First-principles data

PBE gives Hf₂Ta₃WC₆ in C2 a V/N of 11.5 Å³/atom.
PBE+D3(BJ) predicts that rock-salt NaBr in Fm-3m has a V/N of 25.7 Å³/atom. In experiments on it, the volume is 26.65 Å³/atom (305 K, diffraction).
PBE gives PdAuAgSn in R-3m a V/N of 18.4 Å³/atom.
PBEsol predicts that rutile MoO₂ has a V/N of 11.3 Å³/atom. As measured, it has a volume of 11.02 Å³/atom (diffraction).